With HSE06@PBE, we obtain for Lu₃InO₆ (#6) a theoretical smallest direct gap of 3.993 eV.

With DFT-PBE, we obtain for CdBa₂B₆O₁₂ (#148) ([11̄00], [0001] shear strain component = +1.5%) a mean electron mass of 0.58 electron masses.

When Te (P3121) is measured, the bulk modulus is 23 GPa (298 K, isothermal). Calculations on Te (P3121) with DFT (LDA) yield a bulk modulus of 40 GPa.

In experiments on MgZn3O4 (alloy, P63mc), the band gap is 3.83 eV (film, optical absorption). Calculations on MgZn3O4 (P3m1) (+1.2% biaxial strain in the (11-20) plane) with PBE0@PBE yield a theoretical smallest direct gap of 3.658 eV.

Calculations on Ba2TiMoO6 (P4/mmm) (-1.5% biaxial strain in the (001) plane) with DFT-PBE yield a theoretical band gap of 0.00 eV.

Experimentally, CuScO2 (P63/mmc) at ambient pressure has a = 3.218, c = 11.405 Å (250 K, diffraction). With DFT-PBE, we obtain for 2H-CuScO₂ (#194) (under 3 GPa) a lattice constant a of 3.207 Å, a density of 4.571 g/cm³, a mean distance to the nearest neighbour of 1.913 Å and a mean distance from the Sc site to its 6 nearest neighbours of 2.114 Å.

With DFT-r2SCAN, we obtain for Ag₃Pt (#221) ((001) in-plane biaxial strain of +1.5%) a volume of 16.8 Å³ per atom.

With SevenNet-l3i5 (machine-learned potential), we obtain for Mo₃WSi₈ (#12) ((001) in-plane biaxial strain of -1.6%) an energy relative to the unstrained cell of 7.034 meV/atom and a mean in-plane stress, positive in tension of -5.303 GPa.

With SevenNet-0 (machine-learned potential), we obtain for BaCaRu2O6 (I-42m) (remark: without LO-TO splitting) a top optical phonon of 516 cm⁻¹.

With PET-OMat-S (machine-learned potential), we obtain for fluorite-type platinum dialuminide (#225) a shear modulus (Hill average) of 20.01 GPa, a Young's modulus (Hill average) of 57.15 GPa, an elastic constant C11 of 151.0 GPa, an elastic constant C12 of 122.6 GPa and an elastic constant C44 of 25.24 GPa.

With DFT-PBE, we obtain for ZrSiC₂ (#186) a volume of 13.5 Å³ per atom.

Experiment gives unstrained AgCl (Fm-3m) a volume of 21.33 Å³/atom (diffraction). Calculations on NaCl-type silver(I) chloride ((111) in-plane biaxial strain of +2.4%) with DFT-PBEsol yield a volume of 20.3 Å³ per atom.